Simulation summary

When NaCu3Fe4O12 (Im-3) is calculated with r2SCAN, the calculated band gap is 0.00 eV.
When K2CdSiS4 (No. 21) is calculated with HSEsol, the formation energy is -1.07 eV per atom.
We ran rev-vdW-DF2 on Cs2Ta3I5Cl4 (No. 12) (remark: the crystal is unstable) and found that its energy to give off solid I is 0.60 eV per I atom.
We ran r2SCAN on La2SiAs3 (No. 72) and found that its density is 5.93 g/cm³, its cohesive energy is 4.33 eV/atom and its states at Fermi level is 0.65 per eV per atom.
When IrPSe (P213) is calculated with r2SCAN, the electronic permittivity by r2SCAN is 13.81.
When ordered KI0.8Br0.2 (No. 166) is calculated with the RPA on the volume (on PBEsol's orbitals), the volume by the RPA is 41.61 Å³ per atom.
We ran PBE on K2NaBiO4 (No. 13) and found that its volume is 16.2 Å³ per atom.
When InAl4As5 (I-4) is calculated with r²SCAN+rVV10, the formation energy is -0.56 eV per atom.
We ran r²SCAN+U on manganese monoxide (No. 65) and found that its volume is 12.3 Å³ per atom. Experiment gives MnO (Fm-3m) a volume of 10.97 Å³/atom (diffraction).
We ran DD-r²SCANH on CaBe(CO3)2 (No. 20) and found that its excess of the least direct gap over the band gap by DD-r2SCANH is 0.14 eV.
When half-Heusler ThNiSn (compare: elements) is calculated with RPBE, the band gap in RPBE is 0.32 eV.
We ran HSE06 on cubic perovskite RbBeF3 and found that its calculated band gap is 9.56 eV.
When Ba2ScOsO6 (No. 63) is calculated with r2SCAN, the density is 7.40 g/cm³, the energy above competing phases is 22 meV/atom and the cohesive energy is 6.10 eV/atom.
When Sr2RhNbO6 (No. 14) is calculated with PBE, the formation energy is -2.40 eV per atom.
When CsNaBe2F6 (No. 4) is calculated with TASK, the calculated excess of the least direct gap over the band gap in TASK is 0.09 eV.
We ran r2SCAN on TaWNi3Ir3 (No. 187) and found that its formation energy is -0.36 eV per atom.
We ran r²SCANh on K2CuTaSe4 (No. 70) and found that its calculated band gap is 2.35 eV.
When Tl2AgBSe4 (No. 2) is calculated with r²SCAN+rVV10, the magnetic moment is 0.00 μB per atom.
We ran r²SCAN+D3 on BaZn2BiAs (No. 62) and found that its magnetic moment is 0.00 μB per atom.
We ran r2SCAN on Pt8Sb6Te2Cl3 (No. 164) and found that its magnetic moment is 0.00 μB per atom.
When Cs2TlSrBr5 (No. 5) is calculated with r2SCAN, the formation energy is -1.92 eV per atom.
When NiMnO(AsO4) (No. 15) is calculated with r²SCAN+U (remark: the magnetic order is undecided), the largest atomic moment is 3.44 μB, the magnetisation is 0.25 T and the lead of parallel spins over the best other order is -8 meV per magnetic atom.
When TiVMn (No. 129) is calculated with r2SCAN, the volume is 14.2 Å³ per atom.
When vanadium(V) oxide (No. 20) is calculated with r2SCAN, the density is 4.35 g/cm³, the energy above competing phases is 127 meV/atom and the cohesive energy is 5.71 eV/atom. When V2O5 (Pmmn) is measured, the density is 3.357 g/cm³ and the cohesive energy is 5.6292 eV per atom (0 K).